DFT results

Na3MnCPO7 (space group P21/m, #11) (-0.8% uniaxial strain parallel to [010]) was studied in MACE-MPA-0 (machine-learned potential), where its cell volume per atom equals 12.5 Å³ per atom. As measured, unstrained Na3MnCPO7 (P21/m) has a volume of 12.01 Å³/atom (300 K, diffraction). W3MoS8 (space group Imm2, #44) was studied in PET-MAD-S 1.6+D3(BJ) (machine-learned potential), where its cell volume per atom equals 17.9 Å³ per atom.